Simulation summary

| crystal | symmetry | case | expt. | method | mean atomic volume [A^3/atom] |
|---|---|---|---|---|---|
| Lu12MoO48Y11 | Cm | - | - | HSEsol | 12 |
| ScSe6Te2Zr4 | C2/m | - | - | r²SCAN | 26 |
| Au2CdGeSe3Te | Cm | - | - | r²SCAN+rVV10 | 26 |
| Ag3Ni3O8Te | C2/m | - | - | r²SCAN | 13 |
| Ge3Sc | Cmcm | - | - | DFT-LDA | 17 |
| LuMn2Ga2C | P4/mmm | - | - | r²SCAN | 15 |
| Ni3Sn2Y | P-62m | - | - | r²SCAN | 17 |
| Al2VZn | P4/mmm | no spin | - | r²SCAN | 14 |
| Ni4Pt12Si16B | Pm | no spin | - | r²SCAN | 14 |
| MgSc2S4 | Fd-3m | - | volume = 21.43 Å³/atom (diffraction) | r²SCAN+rVV10 | 21 |
| AgCu8Ge3Hg4S8Te8 | Imm2 | - | - | r²SCAN | 24 |
| As4GeZn2 | Pnma | - | - | r²SCAN | 22 |
| C6HfTi5 | C2/m | - | - | r²SCAN | 11 |
| GaO11V3Zn2 | P-1 | - | - | r²SCAN | 12 |
| Ti2VN2 | Immm | - | - | r²SCAN | 11 |
| CeMnNa2O4 | I-4m2 | - | - | r²SCAN+U | 13 |
| Ag3Ga2InS6 | I-4 | - | - | HSE06+D3 | 22 |
| monoclinic cobalt diantimonide | - | - | - | r²SCAN | 20 |
| C2TaZr | R-3m | - | - | r²SCAN | 12 |
| Tl2Sr3O6 | Pbam | - | - | r²SCAN | 16 |
| Nb7W | I4/mmm | - | - | r²SCAN | 18 |
| alpha-tin monoxide | P4/nmm | no spin | SnO (P4/nmm): volume = 17.48 Å³/atom (diffraction) | r²SCAN | 18 |
| IrRh36Sn23 | R3 | - | - | GGA-PBEsol | 17 |
| P3Pt7Sr2Ti | I-4m2 | - | - | r²SCAN | 18 |
| Y6VO12 | R-3 | - | - | r²SCAN | 13 |
| FeGa12Sc4 | Im-3m | - | - | r²SCAN | 17 |
| CaCl2-type platinum dioxide | - | - | - | r²SCAN | 11 |
| BiCoS | P213 | - | - | r²SCAN+rVV10 | 17 |
| Ba7HfN6 | Pbcn | - | - | r²SCAN+rVV10 | 23 |
| O5Pb3Ti | P21 | - | - | r²SCANh | 18 |
| BLiS3Sr | Pnma | - | volume = 20.16 Å³/atom (diffraction) | r²SCAN | 20 |
| tetragonal YC2 | I4/mmm | - | volume = 13.95 Å³/atom (diffraction) | r²SCAN | 14 |